LaGaTeSe (space group Pm, monoclinic) / r²SCAN / compression modulus: 52 GPa
hexagonal LaBr$_3$ (space group P6$_3$/m, hexagonal) / MACE-MPA-0+D3(BJ) (machine-learned potential) / average volume per atom: 30.5 Å³/atom [experiment: volume 30.98 Å³/atom (diffraction)]
BaHAt(100) surface (space group P4/nmm, tetragonal), 7.1 Å slab / mBEEF / VBM depth below vacuum: 5.02 eV
La$_2$Ir$_3$CuAl$_4$ (space group C222, orthorhombic), neutral Cu-on-Al antisite defect (site 1 of 3), 30-atom supercell, referenced to the pure elements / HSE (remark: doubtful: it includes the strain energy of another functional's geometry) / formation enthalpy: 1.49 eV
KRbGeI$_4$ (space group Cmcm, orthorhombic) / PET-MAD-S 1.6+D3(BJ) (machine-learned potential) (remark: doubtful: the cell and its end members may not have kept one structure) / Rb$_2$GeI$_4$–K$_2$GeI$_4$ mixing energy (I4/mmm endmembers as reference): 0.904 meV atom⁻¹
Ni$_6$Sn$_7$Bi (space group Pm, monoclinic), Sn-site Ga (site 5 of 7), 1-in-14 replacement / TM / density of states within about 0.4 eV of the Fermi energy: 0.452 states/eV per atom
La18Ir3CoNi2 (space group P-1) / r²SCAN / density of states within about 0.4 eV of the Fermi energy: 1.177 states/eV per atom / La$_6$IrCo–La$_6$IrNi mixing energy (R$\bar{3}$ endmembers as reference): -0.327 meV atom⁻¹
CuSiO$_3$ (space group Pmma, orthorhombic) / mBEEF (remark: not the ground state) / maximum local spin moment: 0.717 μ_B
Hf$_2$ZrFe$_4$Ge$_4$ (space group C2/m, monoclinic), neutral Hf-on-Ge antisite defect (6-fold site), 33-atom supercell, referenced to the pure elements / PET-OMat-S (machine-learned potential) / formation enthalpy: 1.93 eV
Au2Cu3InSn6 (space group P-3m1) / PET-OMat-S (machine-learned potential) (remark: without LO-TO splitting) / maximum zone-center phonon frequency (no LO-TO splitting): 193 1/cm
Ni2As (space group Fm-3m) / SOGGA / heat of formation: -0.24 eV atom⁻¹
Ca8BiSb5 (space group I-4) / r²SCAN / density of states within about 0.4 eV of the Fermi energy: 0.591 states/eV per atom
CaGaBSnO$_6$ (space group R3, rhombohedral) / GGA-PBEsol / low-frequency dielectric constant: 12.6
Sc4CSeS2 (space group Cmmm) / PET-MAD-S 1.6 (machine-learned potential) / heat of formation: -1.83 eV atom⁻¹
CdSnBi2 (space group I-42d), (110) surface, 7.1 Å film / mBEEF / density of states within about 0.2 eV of the Fermi energy: 0.144 states/eV per atom
Cr$_3$Si (space group Pm$\bar{3}$n, cubic) / r²SCAN+rVV10 / density of states within about 0.4 eV of the Fermi energy: 0.642 states/eV per atom
K2MnHgCl6 (space group P-1), (110) surface, 10.8 Å film / r²SCAN (remark: not the ground state; doubtful: the cells may differ in a second way, such as a distortion that only some of them made, so their differences needn't come from the stated change) / calculated energy band gap: 2.13 eV
MgCu$_2$(10$\bar{1}$0) surface (space group P6$_3$/mmc, hexagonal), 8.5 Å slab / r²SCAN / average nearest-neighbor distance: 2.535 angstrom / film thickness measured between the outermost atomic centers: 7.022 angstrom / minimum nearest-neighbour distance: 2.373 angstrom
LaPtAs (space group I4$_1$md, tetragonal) / HSE (remark: doubtful: it includes the strain energy of another functional's geometry) / heat of formation: -1.53 eV atom⁻¹
V2GaC (space group P63/mmc), Hg substituting for Ga, 1 in 8 / SevenNet-l3i5 (machine-learned potential) / energy of substitution: 1.16 eV
ScMnCo2C (space group P2/m), neutral Sc vacancy, 30-atom cell / HSE / density of states within about 0.4 eV of the Fermi energy: 0.247 states/eV per atom / spin polarization near the Fermi level: 32.76 % / total magnetization of the cell: 34.17 μ_B / maximum local spin moment: 3.197 μ_B
BaIrO$_3$ (space group C2/c, monoclinic), O-site As (site 5 of 5), 1-in-18 replacement / r²SCAN / density of states within about 0.4 eV of the Fermi energy: 0.592 states/eV per atom
SrBiO3 (space group C2/c), Te substituting for Bi (site 2 of 2), 1 in 8 / r²SCAN+rVV10 / calculated largest gap near E$_F$: 0.852 eV / calculated occupied-unoccupied gap: 0.000 eV
Ca$_2$ZnGa$_6$ (space group C2/m, monoclinic) / MACE-MPA-0 (machine-learned potential) / average volume per atom: 20.0 Å³/atom
MnPdTe (space group R3m, rhombohedral) / GGA-PBEsol / length of lattice vector a: 4.389 angstrom / length of lattice vector c: 10.81 angstrom
TaW$_3$ (space group Immm, orthorhombic) / HISS / density of states within about 0.2 eV of the Fermi energy: 0.285 states/eV per atom / mean Fermi velocity ⟨v$_F$⟩: 8.262 10⁵ m/s
AgBiF$_4$ (space group I4$_1$md, tetragonal) / HSE / calculated smallest valence-to-conduction band gap at the same k-point: 4.850 eV
TiSiO4 (space group P-421m), (100) surface, 4.4 Å film / SevenNet-0 (machine-learned potential) / specific surface energy: 0.55 J/m2
Pd$_3$AuBi$_6$Sb$_2$(0001) surface (space group R$\bar{3}$, rhombohedral), 4.0 Å slab / r²SCAN (remark: doubtful: the cells may differ in a second way, such as a distortion that only some of them made, so their differences needn't come from the stated change) / density of states within about 0.2 eV of the Fermi energy: 0.425 states/eV per atom
Ti2NbCo3 (space group Imma) / PET-OMat-S (machine-learned potential) / compression modulus: 177 GPa
MnNi$_2$ (space group I4$_1$/amd, tetragonal) / DFT-LDA / density of states within about 0.4 eV of the Fermi energy: 1.134 states/eV per atom / spin polarization near the Fermi level: 26.42 % / maximum local spin moment: 2.900 μ_B
Tl$_2$ZnSnSe$_4$ (space group I$\bar{4}$2m, tetragonal) / GGA-PBEsol / stiffness matrix element C33: 79.20 GPa / stiffness matrix element C44: 13.80 GPa / isotropic Poisson ratio (VRH): 0.289 / polycrystalline P-wave velocity: 2.672 km s⁻¹ / transverse elastic wave velocity in the polycrystal: 1.455 km s⁻¹ / Θ$_D$ (elastic): 162.9 K